formula	symmetry	measured	functional	result
Au2PbP2	Cmcm	-	r2SCAN+rVV10	mass density 10.57 g cm⁻³; decomposition energy ΔE_d (compound minus competing phases) -39 meV atom⁻¹; cohesive energy (E_coh) 3.72 eV atom⁻¹; D(E_F) 0.34 per eV per atom
CsGaCl4	Ccce	CsGaCl4 (Pnma): volume = 32.73 Å³/atom (diffraction)	PBE	atomic volume 38.9 Å³ per atom
Ti2N2ICl	Pmm2	-	r2SCAN	formation enthalpy -1.58 eV atom⁻¹
CoNiAl	P-3m1	-	r2SCAN	atomic volume 11.6 Å³ per atom